Simulation summary

Ru2Co3Ni3 in P-4m2
functional: PET-OMat-S (machine-learned potential)
GH: 93.35 GPa
polycrystalline Young's modulus (Hill): 237.2 GPa
elastic stiffness c11: 240.0 GPa
elastic stiffness c12: 129.1 GPa
elastic stiffness c13: 139.8 GPa
elastic stiffness c33: 252.9 GPa

Ni4GeSi3 in P21
functional: SevenNet-l3i5 (machine-learned potential)
GH: 27.54 GPa
polycrystalline Young's modulus (Hill): 78.36 GPa

InCu7O4 in C2/m
functional: PBEsol
GH: 7.10 GPa
polycrystalline Young's modulus (Hill): 20.76 GPa
isotropic Poisson ratio (VRH): 0.462
polycrystalline longitudinal elastic wave velocity vl: 4.001 km/s
polycrystalline transverse sound velocity: 1.068 km/s

Ga4Al3As7 in R3m, R3m-ordered, unlike-pair fraction 14%
functional: GFN1-xTB (tight binding)
GH: 29.22 GPa
polycrystalline Young's modulus (Hill): 75.49 GPa

B2AlSb3 in C2221
functional: PBEsol
GH: 54.11 GPa
polycrystalline Young's modulus (Hill): 132.8 GPa
isotropic Poisson ratio (VRH): 0.227
empirically estimated Vickers hardness: 8.171 GPa
polycrystalline longitudinal elastic wave velocity vl: 5.332 km/s

In3Al2NP4 in R3m
functional: GFN1-xTB (tight binding)
GH: 26.68 GPa
polycrystalline Young's modulus (Hill): 70.93 GPa
elastic stiffness c11: 111.9 GPa
elastic stiffness c12: 52.23 GPa
elastic stiffness c13: 44.28 GPa
elastic stiffness c33: 118.8 GPa

wurtzite boron phosphide
functional: optB88-vdW
GH: 163.8 GPa
polycrystalline Young's modulus (Hill): 365.8 GPa
energy relative to the P63/mmc phase: -369.9 meV/atom
isotropic Poisson ratio (VRH): 0.116
empirically estimated Vickers hardness: 24.74 GPa
observed: BP (F-43m): shear modulus = 136 GPa, Young's modulus = 324 GPa, Poisson's ratio = 0.19; BP (sphalerite, F-43m): microindentation hardness = 32 GPa (100 g load)

InGaSe2 in P63mc
functional: PET-OMat-S+D3(BJ) (machine-learned potential)
GH: 15.74 GPa
polycrystalline Young's modulus (Hill): 40.18 GPa
elastic stiffness c11: 72.38 GPa
elastic stiffness c12: 24.50 GPa
elastic stiffness c13: 11.82 GPa
elastic stiffness c33: 42.21 GPa

ordered InSb0.25P0.75 in P-43m, constrained to the In4SbAs3 lattice
functional: LDA
GH: 27.91 GPa
polycrystalline Young's modulus (Hill): 68.97 GPa
elastic stiffness c11: 69.64 GPa
elastic stiffness c12: 30.34 GPa
elastic stiffness c44: 35.32 GPa
isotropic Poisson ratio (VRH): 0.235

ordered Sc0.5In0.5N in R-3m
functional: PET-OMat-S (machine-learned potential)
GH: 94.55 GPa
polycrystalline Young's modulus (Hill): 240.6 GPa
elastic stiffness c11: 342.4 GPa
elastic stiffness c12: 107.1 GPa
elastic stiffness c13: 92.28 GPa
elastic stiffness c33: 319.9 GPa

SrCo2O3 in Cmmm
functional: CHGNet 0.3.0 (machine-learned potential)
remark: doubtful: it relaxed to a cell whose proportions differ from the given one's by over 8%
GH: 13.32 GPa
polycrystalline Young's modulus (Hill): 37.05 GPa
isotropic Poisson ratio (VRH): 0.391
polycrystalline longitudinal elastic wave velocity vl: 3.829 km/s
polycrystalline transverse sound velocity: 1.619 km/s
elastic Debye temperature θD: 227.2 K

wurtzite ZnS in P63mc
functional: SevenNet-0 (machine-learned potential)
GH: 30.51 GPa
polycrystalline Young's modulus (Hill): 79.89 GPa
elastic stiffness c11: 114.7 GPa
elastic stiffness c12: 53.77 GPa
elastic stiffness c13: 42.85 GPa
elastic stiffness c33: 120.0 GPa
observed: shear modulus = 33.3 GPa (single crystal), Young's modulus = 87.3 GPa (single crystal), C11 = 131.2 GPa, C12 = 66.3 GPa, C13 = 45 GPa (single crystal, ultrasonic), C33 = 138 GPa (single crystal, ultrasonic)

Ru4Ge3Pb in R3
functional: PET-OMat-S (machine-learned potential)
GH: 56.02 GPa
polycrystalline Young's modulus (Hill): 149.6 GPa
elastic stiffness c11: 234.1 GPa
elastic stiffness c12: 113.7 GPa
elastic stiffness c13: 110.0 GPa
elastic stiffness c33: 224.8 GPa

Ni9Pt2Pd in P4/mmm
functional: EAM (force field)
GH: 68.47 GPa
polycrystalline Young's modulus (Hill): 184.1 GPa
elastic stiffness c11: 249.1 GPa
elastic stiffness c12: 172.1 GPa
elastic stiffness c13: 171.0 GPa
elastic stiffness c33: 246.1 GPa

ordered Mg0.5Zn0.5Al2O4 in F-43m
functional: SevenNet-0+D3(BJ) (machine-learned potential)
GH: 90.17 GPa
polycrystalline Young's modulus (Hill): 233.4 GPa
elastic stiffness c11: 263.4 GPa
elastic stiffness c12: 151.5 GPa
elastic stiffness c44: 124.2 GPa
isotropic Poisson ratio (VRH): 0.294

wurtzite SiGe in P63mc
functional: LDA
GH: 55.65 GPa
polycrystalline Young's modulus (Hill): 136.0 GPa
energy relative to the R-3m phase: 14.32 meV/atom

Sc2YN3 in P-3m1
functional: PBEsol
remark: doubtful
GH: 146.5 GPa
polycrystalline Young's modulus (Hill): 350.3 GPa
elastic stiffness c11: 384.9 GPa
elastic stiffness c12: 96.59 GPa
elastic stiffness c13: 91.32 GPa
elastic stiffness c33: 396.3 GPa

Ga2AlN3 in P3m1
functional: MACE-MPA-0 (machine-learned potential)
GH: 100.5 GPa
polycrystalline Young's modulus (Hill): 249.8 GPa
elastic stiffness c11: 329.1 GPa
elastic stiffness c12: 93.37 GPa
elastic stiffness c13: 60.49 GPa
elastic stiffness c33: 369.3 GPa

indium phosphate (InPO4) in I41/amd
functional: MACE-MPA-0+D3(BJ) (machine-learned potential)
GH: 62.19 GPa
polycrystalline Young's modulus (Hill): 165.1 GPa
elastic stiffness c11: 234.8 GPa
elastic stiffness c12: 50.80 GPa
elastic stiffness c13: 145.8 GPa
elastic stiffness c33: 436.1 GPa

ordered PbGe0.5Si2.5 in Cm
functional: PET-MAD-S 1.6 (machine-learned potential)
GH: 34.07 GPa
polycrystalline Young's modulus (Hill): 87.17 GPa

ordered Zn2Sn0.5Si0.5O4 in C2/m
functional: SevenNet-0 (machine-learned potential)
GH: 55.88 GPa
polycrystalline Young's modulus (Hill): 149.8 GPa
isotropic Poisson ratio (VRH): 0.340
polycrystalline longitudinal elastic wave velocity vl: 6.364 km/s
polycrystalline transverse sound velocity: 3.131 km/s
elastic Debye temperature θD: 468.4 K

Sc5C3N in P63mc
functional: PET-OMat-S (machine-learned potential)
GH: 42.13 GPa
polycrystalline Young's modulus (Hill): 112.9 GPa
elastic stiffness c11: 168.6 GPa
elastic stiffness c12: 112.0 GPa
elastic stiffness c13: 83.16 GPa
elastic stiffness c33: 167.5 GPa

CsGeI3 in R3m
functional: r²SCAN
GH: 6.49 GPa
polycrystalline Young's modulus (Hill): 15.90 GPa
elastic stiffness c11: 21.87 GPa
elastic stiffness c12: 6.24 GPa
elastic stiffness c13: 4.81 GPa

wurtzite indium nitride
functional: PBE
remark: doubtful
GH: 52.54 GPa
polycrystalline Young's modulus (Hill): 137.9 GPa
elastic stiffness c11: 199.2 GPa
elastic stiffness c12: 94.73 GPa
elastic stiffness c13: 76.33 GPa
elastic stiffness c33: 208.0 GPa
observed: C12 = 104 GPa (wurtzite, 300 K); InN (P63mc): C11 = 225 GPa (film, grazing-incidence inelastic x-ray scattering), C13 = 108 GPa (film, grazing-incidence inelastic x-ray scattering), C33 = 265 GPa (film, grazing-incidence inelastic x-ray scattering)

half-Heusler niobium iron antimonide
functional: PBE
GH: 79.51 GPa
polycrystalline Young's modulus (Hill): 205.6 GPa
elastic stiffness c11: 310.3 GPa
elastic stiffness c12: 92.82 GPa
elastic stiffness c44: 64.35 GPa

CaCdZn2O4 in Amm2
functional: PET-OMat-S (machine-learned potential)
GH: 20.77 GPa
polycrystalline Young's modulus (Hill): 58.03 GPa
isotropic Poisson ratio (VRH): 0.397
polycrystalline longitudinal elastic wave velocity vl: 5.102 km/s
polycrystalline transverse sound velocity: 2.110 km/s
elastic Debye temperature θD: 285.4 K

NbRh2CuAl8 in Cmmm
functional: MACE-MPA-0 (machine-learned potential)
GH: 51.46 GPa
polycrystalline Young's modulus (Hill): 134.1 GPa

WMoAl10 in P312
functional: EAM (force field)
GH: 20.85 GPa
polycrystalline Young's modulus (Hill): 56.85 GPa
elastic stiffness c11: 107.4 GPa
elastic stiffness c12: 60.87 GPa
elastic stiffness c13: 45.22 GPa
elastic stiffness c33: 106.9 GPa

B2AsSb in P3m1
functional: WC
GH: 98.92 GPa
polycrystalline Young's modulus (Hill): 229.0 GPa
elastic stiffness c11: 253.9 GPa
elastic stiffness c12: 46.81 GPa
elastic stiffness c13: 25.55 GPa

PdSe2 in Pa-3
functional: PET-OMat-S (machine-learned potential)
GH: 12.46 GPa
polycrystalline Young's modulus (Hill): 35.47 GPa
elastic stiffness c11: 87.53 GPa
elastic stiffness c12: 71.82 GPa
elastic stiffness c44: 16.98 GPa
isotropic Poisson ratio (VRH): 0.423

inverse perovskite Sc3AlC
functional: PET-OMat-S (machine-learned potential)
GH: 80.50 GPa
polycrystalline Young's modulus (Hill): 189.5 GPa
elastic stiffness c11: 208.8 GPa
elastic stiffness c12: 42.34 GPa
elastic stiffness c44: 78.74 GPa
isotropic Poisson ratio (VRH): 0.177

Ir8GeSi7 in R3
functional: MACE-MPA-0 (machine-learned potential)
GH: 105.1 GPa
polycrystalline Young's modulus (Hill): 279.9 GPa
elastic stiffness c11: 423.9 GPa
elastic stiffness c12: 205.7 GPa
elastic stiffness c13: 201.9 GPa
elastic stiffness c33: 423.6 GPa